{"compound": "BaCdGa", "space_group": "P63/mmc", "method": "LDA", "density of states within about 0.2 eV of the Fermi level [states/eV per atom]": 0.990}
{"compound": "AlB₃P₂As₂", "space_group": "P3m1", "system": "(0001) biaxial strain, ε = -1%", "method": "HSE06", "density of states within about 0.2 eV of the Fermi level [states/eV per atom]": 0.116}
{"compound": "PtCu3Ag2", "space_group": "P-3m1", "system": "on the lattice of NiCu3Ag2", "method": "HSE06", "density of states within about 0.2 eV of the Fermi level [states/eV per atom]": 0.248}
{"compound": "ZrRu2Si", "space_group": "Fm-3m", "method": "PBEsol", "bulk modulus [GPa]": 241}
{"compound": "BaSr3Mg2As4", "space_group": "Cm", "system": "-0.75% uniaxial strain along [001]", "method": "DD-r²SCANH", "theoretical smallest direct gap [eV]": 2.077}
{"compound": "Si₆C₃Sn₂Ge", "space_group": "Fmm2", "method": "PET-MAD-S 1.6 (machine-learned potential)", "transverse speed of sound in a polycrystal [km/s]": 3.789, "elastic Debye temperature [K]": 480.9}
{"compound": "Ba3InO", "space_group": "Pm-3m", "system": "+3% biaxial strain in the (001) plane", "method": "TM", "density of states within about 0.2 eV of the Fermi level [states/eV per atom]": 0.932, "energy relative to the unstrained cell [meV/atom]": 8.079, "mean in-plane stress, positive in tension [GPa]": 1.311}
{"compound": "ZrZnCu", "space_group": "P6̄m2", "system": "constrained to the ZrAuCu lattice", "method": "PBEsol", "resistivity times mean free path, ρλ (in the basal plane) [10⁻¹⁶ Ω m²]": 26.11, "resistivity times mean free path, ρλ (along c) [10⁻¹⁶ Ω m²]": 5.666}
{"compound": "La₂ZnHfO₆", "space_group": "R3̄", "method": "r²SCAN", "remark": "doubtful", "hole mass (harmonic mean over directions) [m_e]": 0.981}
{"compound": "AgTaCl₆", "space_group": "R3̄", "system": "pressurized to 1.5 GPa", "method": "PET-OMAD-S (machine-learned potential)", "volume [Å³ per atom]": 22.7}
{"compound": "Zr2PbGeS6Se2", "space_group": "Cm", "method": "rVV10", "remark": "doubtful: the cell and its end members may not have kept one structure", "energy of mixing from ZrGeS3Se and ZrPbS3Se in the Cmc21 structure [meV/atom]": 15.00}
{"compound": "ordered Ba₀.₅Sr₀.₅S₀.₅Te₀.₅", "space_group": "R3m", "method": "rSCAN", "electron effective mass [electron masses]": 0.41}
{"compound": "B₄NAs₂Bi", "space_group": "I4̄", "method": "PBEsol", "volume [Å³ per atom]": 12.6}
{"compound": "RbCs2As", "space_group": "Fm-3m", "method": "AM05", "remark": "doubtful", "mean electronic relative permittivity": 7.877, "long-wavelength refractive index (mean over directions)": 2.807}
{"compound": "Sc₂S₃", "space_group": "C2/c", "method": "HSE06", "formation energy [eV per atom]": -2.15, "lab value": "Sc2S3 (Fddd): formation enthalpy -1171.5 kJ/mol (298 K)"}
{"compound": "bixbyite Al2O3", "space_group": "Ia-3", "method": "LC-ωPBE+SOC", "remark": "without LO-TO splitting", "highest zone-center phonon [cm⁻¹]": 835, "lab value": "Al2O3 (corundum, R-3c): highest zone-centre phonon 751 cm⁻¹ (ceramic, Raman backscattering)"}
{"compound": "ordered Ba₀.₅Sr₀.₅FeS₃", "space_group": "Fm3̄m", "method": "r²SCAN", "density of states within about 0.2 eV of the Fermi level [states/eV per atom]": 0.522, "spin polarisation near the Fermi level [%]": -31.64, "largest spin moment on one atom [μB]": 3.309}
{"compound": "HgGaBr₄", "space_group": "P1̄", "system": "pressurized to 3 GPa", "method": "evGW0@PBEsol", "theoretical band gap [eV]": 4.10}
{"compound": "C40 CrSi₂", "space_group": "P6₂22", "system": "pressurized to 15 GPa", "method": "HSE06", "theoretical band gap [eV]": 1.26, "lab value": "CrSi2 (P6222) at ambient pressure: band gap 0.3 eV (approximate value)"}
{"compound": "Sr2AlTaO6", "space_group": "P4/mmm", "method": "SevenNet-0 (machine-learned potential)", "volume [Å³ per atom]": 12.4}
{"compound": "HgZn₈", "space_group": "I4/mmm", "method": "LDA", "volume [Å³ per atom]": 14.6}
{"compound": "Rb3CuI2", "space_group": "Immm", "method": "r²SCAN", "remark": "without LO-TO splitting", "highest zone-center phonon [cm⁻¹]": 83}
{"compound": "GeBi₄Te₇", "space_group": "P3̄m1", "system": "-3% equibiaxial strain in (0001), other strain components zero", "method": "GFN1-xTB (tight binding)", "lowest optical phonon at the zone centre (negative if imaginary) [cm⁻¹]": -146.6}
{"compound": "ScZrV2Bi2", "space_group": "I4mm", "method": "r²SCAN", "density [g/cm³]": 8.722, "mean distance to the nearest neighbour [Å]": 2.888, "lattice constant a [Å]": 4.140, "lattice constant c [Å]": 14.57, "mean distance from the Bi site to its 9 nearest neighbours [Å]": 2.918}